First-principles data

crystal  space group  case  expt.  functional  remark  result
LiBaCl3  Pnma, No. 62  -  -  r2SCAN0  -  mean atomic volume 24.5 A^3/atom
Ni2SnRuO6  P21/m  -  -  r2SCAN+U+rVV10  -  crystal density 6.83 g/cm^3; ΔE vs. competing phases 63 meV atom⁻¹; DOS at E_F 0.12 per eV per atom
TiNi2Si2Bi  Pmmm, No. 47  -  -  DFT (r2SCAN)  -  mean atomic volume 15.8 A^3/atom
LiMgMoN3  Cc, No. 9  -  -  DFT (r2SCAN)  -  mean atomic volume 12.6 A^3/atom
NiCuAg3  P4/nmm, No. 129  -  -  DFT (r2SCAN)  the magnetic order is undecided  maximum local magnetic moment 0.67 μB; net magnetization 0.00 T; magnitude of the spin polarization at the Fermi level 0.00 %; min(E_non-FM) − E_FM 0.0 meV per magnetic atom
Hf3O  R-3c  (11-26) surface  -  DFT (PBEsol)  -  workfunction 3.47 eV
Bi2O3 (bismuth oxide)  R3m, No. 160  -  Bi2O3 (P21/c): formation enthalpy = -577 kJ/mol (298 K)  DFT (r2SCAN)  -  formation enthalpy -0.96 eV per atom
AgZnAlO3  P1, No. 1  -  -  DFT (r2SCAN)  -  crystal density 6.08 g/cm^3; ΔE vs. competing phases 41 meV atom⁻¹; E_coh per atom 4.70 eV per atom
BaTh2O2N2  R-3m, No. 166  -  -  hybrid DFT (HSE06)  -  theoretical band gap 2.04 eV
Cu2FeSc4AlO10  P-6m2  -  -  r2SCAN+U  -  maximum local magnetic moment 3.77 μB; net magnetization 0.00 T; min(E_non-FM) − E_FM -252 meV per magnetic atom
CuSiO3 (copper metasilicate)  Pnma, No. 62  start: r²SCAN  -  spin-polarised G₀W₀@r2SCAN  -  lowest empty d level relative to the conduction band minimum (G0W0 on top of r²SCAN) 0.00 eV
Li3In3Sn5  P-43m  start: HSE06  -  G₀W₀@HSE06 with spin-orbit coupling  -  classification margin from one-shot GW 0.57 eV; E_inv (G0W0, negative for inverted bands) -0.57 eV; lasting inversion energy E_inv at the G_0W_0 level -0.57 eV
CrFe3As3  P21/m  -  -  r2SCAN+rVV10  the magnetic order is undecided  maximum local magnetic moment 3.10 μB; net magnetization 1.24 T; magnitude of the spin polarization at the Fermi level 5 %; min(E_non-FM) − E_FM 3 meV per magnetic atom
Y2BeO4  Fddd, No. 70  -  Y2BeO4 (Pnma): volume = 12.98 Å³/atom (diffraction)  DFT (r2SCAN)  -  mean atomic volume 12.3 A^3/atom
Fe4NiRh  P4/mmm, No. 123  -  -  DFT (r2SCAN)  -  theoretical band gap 0.00 eV
Y2Te3  Immm  no spin  -  r2SCAN+rVV10  -  formation enthalpy -1.66 eV per atom